Band gap: theory against experiment

### Sr2Si5N8 (Pmn21)
| source | value | notes |
|---|---|---|
| expt. | 4.68 eV | optical gap, at an unstated temperature, by diffuse reflection, on a powder |
| expt. | 4.4 eV | optical gap, approximate, reflection spectrum |
| B3LYP, on the r²SCAN structure | 4.90 eV | calculated |
| GGA-PBE | 3.20 eV | calculated |
| rev-vdW-DF2 | 3.13 eV | calculated |
| r²SCAN | 3.73 eV | calculated |
| DFT-LDA | 3.18 eV | calculated |
| PBE0 | 5.22 eV | calculated |
| r²SCAN's gap plus its shift to 300 K, by r²SCAN's harmonic phonons, and in part a learned potential's expansion of a structure that it relaxed and DFT didn't, on the r²SCAN structure | 3.23 eV | calculated |
| GW (G₀W₀@r²SCAN) | 5.07 eV | calculated |

### HfTe5 (Cmcm)
| source | value | notes |
|---|---|---|
| expt. | 0.01 eV | single crystal, 15 K, ARPES |
| expt. | 0.03 eV | single crystal, 185 K, ARPES |
| BEEF-vdW | 0.00 eV | calculated |
| HSE06+D3(BJ) | 0.00 eV | calculated |
| HSE | 0.00 eV | calculated |
| GGA-PBE | 0.00 eV | calculated |
| r²SCAN+rVV10 | 0.00 eV | calculated |
| GGA-PBEsol | 0.00 eV | calculated |
| r²SCAN | 0.00 eV | calculated |
| DFT-LDA | 0.00 eV | calculated |

### Sr2GaNbO6 (I4/m)
| source | value | notes |
|---|---|---|
| expt. | 3.8 eV | powder, diffuse reflectance |
| SCAN | 3.90 eV | calculated |
| GGA-PBEsol | 3.51 eV | calculated |
| mBJ | 4.31 eV | calculated |
| HSE | 4.96 eV | calculated |
| DFT-LDA | 3.56 eV | calculated |
| PBE0 | 5.73 eV | calculated |
| WC | 3.50 eV | calculated |
| r²SCAN | 3.90 eV | calculated |

### gamma-Ag2WO4 (Fd-3m)
| source | value | notes |
|---|---|---|
| expt. | 3.21 eV | powder, diffuse reflectance |
| PBE0 | 4.10 eV | calculated |
| HSE | 3.34 eV | calculated |
| DFT-LDA | 1.43 eV | calculated |
| vdW-DF-cx | 1.56 eV | calculated |
| B3LYP | 3.67 eV | calculated |
| r²SCAN | 2.11 eV | calculated |
| GGA-PBE | 1.64 eV | calculated |
| GGA-PBEsol | 1.47 eV | calculated |

### KHg2 (Imma)
| source | value | notes |
|---|---|---|
| expt. | 0 eV | a metal, no gap |
| DFT-LDA | 0.00 eV | calculated |
| BLYP | 0.00 eV | calculated |
| GGA-PBE | 0.00 eV | calculated |
| r²SCAN | 0.00 eV | calculated |
| r²SCAN+SOC | 0.00 eV | calculated |
| GGA-PBEsol | 0.00 eV | calculated |
| revPBE | 0.00 eV | calculated |
| r²SCAN+D3(BJ) | 0.00 eV | calculated |

### A15 Mo3Ir
| source | value | notes |
|---|---|---|
| expt. | 0 eV | a metal, no gap |
| r²SCAN | 0.00 eV | calculated |
| DFT-LDA | 0.00 eV | calculated |
| GAM | 0.00 eV | calculated |
| HSE | 0.00 eV | calculated |
| BEEF-vdW | 0.00 eV | calculated |
| GGA-PBE | 0.00 eV | calculated |
| SCAN | 0.00 eV | calculated |
| GGA-PBEsol | 0.00 eV | calculated |

### hexagonal BaTiS3 (P63/mmc)
| source | value | notes |
|---|---|---|
| expt. | 0.35 eV | lowest absorption edge in polarised infrared transmission |
| expt. | 0.27 eV | lowest infrared absorption edge |
| LAK | 0.00 eV | calculated |
| GGA-PBE | 0.00 eV | calculated |
| GGA-PBEsol | 0.00 eV | calculated |
| AM05 | 0.00 eV | calculated |
| r²SCAN | 0.00 eV | calculated |
| MS2 | 0.00 eV | calculated |
| HSE | 0.14 eV | calculated |
| rev-vdW-DF2 | 0.00 eV | calculated |

### LaPt3P (P4/nmm)
| source | value | notes |
|---|---|---|
| expt. | 0 eV | antiperovskite-based tetragonal, a metal, no gap |
| r²SCAN | 0.00 eV | calculated |

### KFeS2 (C2/c)
| source | value | notes |
|---|---|---|
| expt. | 0.35 eV | - |
| GGA-PBE | 0.44 eV | calculated |
| r²SCAN | 1.26 eV | calculated |
| r²SCANh | 2.23 eV | calculated |
| GGA-PBEsol | 0.34 eV | calculated |
| HSE | 2.47 eV | calculated |
| r²SCAN+rVV10 | 1.22 eV | calculated |

### orthorhombic Sb2O3 (Pccn)
| source | value | notes |
|---|---|---|
| expt. | 3.32 eV | powder, UV-Vis diffuse reflectance |
| PBE0 | 3.67 eV | calculated |
| r²SCAN+D3(BJ) | 2.50 eV | calculated |
| r²SCAN+U+rVV10 | 2.30 eV | calculated |
| GGA-PBEsol | 1.84 eV | calculated |
| HSE | 3.19 eV | calculated |
| GGA-PBE | 2.02 eV | calculated |
| r²SCAN | 2.66 eV | calculated |
| DFT-LDA | 1.84 eV | calculated |

### Sc5Co4Si10 (P4/mbm)
| source | value | notes |
|---|---|---|
| expt. | 0 eV | tP38 (Co4Sc5Si10 type), a metal, no gap |
| r²SCAN | 0.00 eV | calculated |

### Chevrel Mo3Se4
| source | value | notes |
|---|---|---|
| expt. | 0 eV | Chevrel phase, a metal, no gap |
| WC | 0.00 eV | calculated |
| GFN1-xTB (tight binding) | 0.00 eV | calculated |
| OFR2 | 0.00 eV | calculated |
| r²SCAN | 0.00 eV | calculated |
| PBEsol+DMFT | 0.00 eV | calculated |
| GGA-PBEsol | 0.00 eV | calculated |
| r²SCAN+rVV10 | 0.00 eV | calculated |
| HSE | 0.00 eV | calculated |

### InI3 (R-3)
| source | value | notes |
|---|---|---|
| expt. | 2.01 eV | powder, diffuse reflectance |
| r²SCAN+rVV10 | 1.95 eV | calculated |
| HSEsol | 2.63 eV | calculated |
| HSE | 2.48 eV | calculated |

### ScAu (Pm-3m)
| source | value | notes |
|---|---|---|
| expt. | 0 eV | CsCl type, a metal, no gap |
| r²SCAN | 0.00 eV | calculated |
| DFT-LDA | 0.00 eV | calculated |
| r²SCAN+rVV10 | 0.00 eV | calculated |
| HSE | 0.00 eV | calculated |
| r²SCAN+SOC | 0.00 eV | calculated |
| GGA-PBE | 0.00 eV | calculated |
| optB88-vdW | 0.00 eV | calculated |
| GGA-PBEsol | 0.00 eV | calculated |

### Bi2Ti4O11 (C2/c)
| source | value | notes |
|---|---|---|
| expt. | 3.24 eV | optical gap, monoclinic, powder, UV-Vis diffuse reflectance |
| r²SCAN+U | 2.71 eV | calculated |
| r²SCAN+U+rVV10 | 2.70 eV | calculated |
| r²SCAN+rVV10 | 2.54 eV | calculated |
| GW (G₀W₀@r²SCAN) | 3.83 eV | calculated |
| HSE | 3.60 eV | calculated |
| G₀W₀@r²SCAN | 3.83 eV | calculated |
| r²SCAN | 2.56 eV | calculated |
| DD-RSH-CAM with spin-orbit coupling | 4.43 eV | calculated |

### K2Zn3S4 (P2/c)
| source | value | notes |
|---|---|---|
| expt. | 3.7 eV | powder, diffuse reflectance |
| r²SCAN | 3.24 eV | calculated |